{"compound": "α-NiS", "space_group": "P63/mmc", "method": "HSE06+D3", "remark": "D3 may have made this false", "bulk modulus [GPa]": 121, "measured": "bulk modulus = 156 GPa (NiAs type, isothermal, powder XRD)"}
{"compound": "molybdenum(II) iodide (MoI₂)", "space_group": "No. 64", "method": "rev-vdW-DF2", "formation energy [eV/atom]": -0.35, "measured": "formation enthalpy = -105 kJ/mol"}
{"compound": "tellurantimony (diantimony tritelluride)", "method": "r2SCANh, Reuss's bound, as under hydrostatic pressure", "bulk modulus [GPa]": 17, "measured": "bulk modulus = 40 GPa (equation of state with B' = 4.0)"}
{"compound": "zincblende indium monoantimonide", "method": "r2SCANh", "Debye temperature [K]": 209, "measured": "Debye temperature = 203 K (referred to 0 K)"}
{"compound": "CdCsInTe₃", "space_group": "No. 15", "method": "GGA-PBE", "lattice constant a [Å]": 12.865, "lattice constant b [Å]": 12.865, "lattice constant c [Å]": 24.901, "cell angle β [degrees]": 97.42}
{"compound": "RuO2", "space_group": "P42/mnm", "method": "vdW-DF-cx", "spin moment of Ru [μB]": 0.00}
{"compound": "trirutile cobalt(II) antimonate", "method": "rev-vdW-DF2", "formation energy [eV/atom]": -1.34}
{"compound": "orthorhombic calcium zirconium trioxide", "method": "optB88-vdW", "lattice constant a [Å]": 5.786, "lattice constant b [Å]": 8.030, "lattice constant c [Å]": 5.586, "measured": "a = 5.761, b = 8.021, c = 5.594 Å (on the paper's own axes)"}